Calculated properties

According to DFT (r2SCAN), Ni₂Fe₃ (space group I4/mmm) has a net magnetic moment of 1.97 μB/atom. As measured, Fe0.6Ni0.4 (alloy, Fm-3m) has a saturation moment per atom of 1.8 μB (experimental value quoted from Swartzendruber et al.).
According to DFT (r2SCAN), ZnBe7O8 (space group P3m1) has a bulk modulus of 211 GPa.
According to r²SCAN+rVV10, gold(I) iodide (AuI) (space group F4̄3m) has a calculated band gap of 0.00 eV.
At the DFT (r2SCAN) level, ordered K₁.₅Na₀.₅BeF₄ (space group P3̄m1) (remark: without LO-TO splitting) shows a highest zone-center phonon frequency of 941 cm-1.
According to r²SCAN, from the optical spectrum, ScTb₃BaLi₂Te₆ (space group R3m) has a plasma energy of the free electrons of 2.79 eV.
At the the Boltzmann equation for a metal (r²SCAN, scaled by Ziman's formula, with PBEsol's spin-orbit correction) level, ordered ScSb₀.₅As₀.₅ (space group R3̄m) (spin-orbit: if heavy) shows a phonon-limited resistivity at 77 K by Ziman's formula in r2SCAN, with any correction for spin-orbit coupling of 2.25 μΩ cm.
At the Boltzmann equation in the hybrid HSE06, with Al's mass set to 40.1 level, AlN (space group F-43m) (temperature: 300, grain: 20, mass of: Al, mass: 40.1) shows a share of the lattice thermal conductivity that is tunnelling between modes at 300 K by the Boltzmann equation in HSE06, with one element's mass changed of 0.56 %, a share of the heat-carrying phonons' scattering that is by four-phonon collisions at 300 K by the Boltzmann equation in HSE06, with one element's mass changed of 2.1 %, a free path beyond which half of the heat is carried at 300 K by the Boltzmann equation in HSE06, with one element's mass changed of 218.5 nm, a lattice thermal conductivity along a at 300 K by the Boltzmann equation in HSE06, with one element's mass changed of 259.44 W/(m K), a lattice thermal conductivity along b at 300 K by the Boltzmann equation in HSE06, with one element's mass changed of 259.44 W/(m K) and a lattice thermal conductivity along c at 300 K by the Boltzmann equation in HSE06, with one element's mass changed of 259.44 W/(m K).
According to HSEsol, Al₃BeAs₃S (space group Pmn2₁) has a net magnetic moment of 0.00 μB/atom.
According to HSEsol, ordered Mg₀.₅Zn₀.₅P₂ (space group P4₁) has a volume of 21.0 Å³/atom.
According to r²SCAN+U, MnCo₂MgO₆ (space group R3) has a formation energy of -1.75 eV/atom.
At the HSE06 with spin-orbit coupling where it matters level, MgAg₂SiO₄ (space group I4̄) shows a mean electron effective mass of 0.41 m_e.
At the optB86b-vdW level, lead sulfide (PbS) (space group P4/nnc) shows a density of 7.41 g/cm³. Experimentally, PbS (galena, Fm-3m) has a density of 7.597 g/cm³ (at STP).
According to DFT (r2SCAN), Co₂Fe₃ (space group I4/mmm) has a net magnetic moment of 2.47 μB/atom.
According to r²SCAN+rVV10 with the gap of HSE06, with independent particles, GaSb₃O₆ (space group P2₁) has a film's extinction coefficient k at 193 nm of 1.10 and a film's refractive index n at 193 nm of 2.22.
At the Boltzmann equation in r²SCAN+rVV10 level, CdBa₂Se₃ (space group Pnma) (temperature: 300) shows a mean lattice thermal conductivity at 300 K by the Boltzmann equation in r2SCAN of 1.40 W/(m K), a lattice thermal conductivity in its worst direction at 300 K by the Boltzmann equation in r2SCAN of 1.05 W/(m K), a ratio of the best direction's lattice thermal conductivity to the worst's at 300 K by the Boltzmann equation in r2SCAN of 1.83, a mean width of the phonons, as a share of their frequency, in r2SCAN with dispersion forces at 300 K of 1.8 % and a share of the lattice thermal conductivity that is tunnelling between modes in r2SCAN with dispersion forces at 300 K of 10 %.
At the DFT (r2SCAN) level, Rh₅Ga₃O₁₂ (space group R3) shows a formation energy of -1.30 eV/atom.
At the DFT (r2SCAN) level, ZnW₂V₂Ti₂ (space group I4/mmm) shows a net magnetic moment of 0.00 μB/atom.
According to DFT (r2SCAN), LaAlO3 (space group I4/mcm) has a net magnetic moment of 0.00 μB/atom.
According to r²SCAN with spin-orbit coupling, CuAlSi2As4 (space group I-4) has a split-off energy of the valence edge in r2SCAN of 0.183 eV, a spin splitting at the valence edge in r2SCAN of 0.000 meV, a linear coefficient of the valence edge's spin splitting in r2SCAN of 0.13 eV Å, a share of Rashba's pattern in the valence edge's spins in r2SCAN of 0.00 % and a share of the valence edge's spins on one axis in r2SCAN of 50 %.
At the r²SCAN+U level, FeTi2NbO8 (space group C2/m) shows a volume of 10.8 Å³/atom.
At the r²SCAN+D4 level, Ti2Al2N (space group P-3m1) shows a volume of 13.6 Å³/atom.
At the r²SCAN+U level, PdNiZnO₄ (space group P4₁22) shows a formation energy of -1.16 eV/atom.
At the r²SCAN+rVV10 level, B₃O₃F₃ (space group R3̄c) shows a formation energy of -2.72 eV/atom. When B3O3F3 (phase not stated) is measured, the formation enthalpy is -2454 kJ/mol (298.15 K, solution calorimetry).
At the DFT (r2SCAN) level, CaZrAs₂O₈(100) surface (space group I4̄m2) shows an ionization energy of 7.75 eV.